Simulation summary

compound  space group  system  observed  functional  remark  result
O4SiW  Cmmm  using the SiGeO4 cell parameters  -  LDA  doubtful  mean density of states in a window of roughly ±0.2 eV centred on E_F 0.305 states/eV per atom
Al3CuNi  P3m1  strained +3.6% in shear between [1-100] and [0001]  -  PBE  -  mean density of states in a window of roughly ±0.2 eV centred on E_F 0.201 states/eV per atom; elastic strain energy 4.675 meV per atom; stress in shear 2.954 GPa
C3Ge2Sn5  P3m1  -  -  PBE  -  mean density of states in a window of roughly ±0.2 eV centred on E_F 0.222 states/eV per atom
NbN  Fm-3m  -  -  revPBE  -  mean density of states in a window of roughly ±0.2 eV centred on E_F 0.464 states/eV per atom; avg. Fermi velocity v_F 8.366 10⁵ m/s
CrB-type SiY  -  -  -  PBEsol  -  mean density of states in a window of roughly ±0.2 eV centred on E_F 0.537 states/eV per atom; avg. Fermi velocity v_F 4.317 10⁵ m/s
cubic Laves phase SrPd2  Fd-3m  -  -  PBEsol  -  mean density of states in a window of roughly ±0.2 eV centred on E_F 0.482 states/eV per atom; VRH shear modulus G 38.07 GPa; isotropic Young's modulus in the Voigt–Reuss–Hill (VRH) scheme 101.0 GPa; elastic tensor component C11 135.6 GPa; elastic tensor component C12 77.18 GPa; elastic tensor component C44 45.47 GPa
Hf2Rh3Zn3  P4mm  +1% biaxial strain in the (001) plane  -  PBE  -  mean density of states in a window of roughly ±0.2 eV centred on E_F 0.462 states/eV per atom; elastic strain energy 1.729 meV per atom; avg. in-plane stress (+ = tension) 1.609 GPa
CsGaO2  P4/mmm  using the TlGaO2 cell parameters  -  LDA  -  mean density of states in a window of roughly ±0.2 eV centred on E_F 0.231 states/eV per atom; avg. Fermi velocity v_F 3.081 10⁵ m/s
PbSeTeZn  Fmmm  at 2 gigapascals  -  PBE  -  mean density of states in a window of roughly ±0.2 eV centred on E_F 0.426 states/eV per atom
B2 AlIr  -  at 7.5 gigapascals  AlIr (Pm-3m) at ambient pressure: melting point = 2393 K (phase-diagram study by thermal analysis)  r²SCAN  -  mean density of states in a window of roughly ±0.2 eV centred on E_F 0.214 states/eV per atom; avg. Fermi velocity v_F 5.283 10⁵ m/s; T_m 3031 K
FePt  R-3m  -  FePt (CuAuI type, P4/mmm): ordered moment = 2.8 μB (for Fe, 300 K, atomically ordered)  PBEsol  -  mean density of states in a window of roughly ±0.2 eV centred on E_F 0.758 states/eV per atom; avg. Fermi velocity v_F 4.442 10⁵ m/s; spin polarisation of the electronic states near the Fermi level -49.84 %; maximum local spin moment 2.819 μ_B
AuIn3Pd4  P-6m2  at 5 gigapascals  -  PBE  -  mean density of states in a window of roughly ±0.2 eV centred on E_F 0.636 states/eV per atom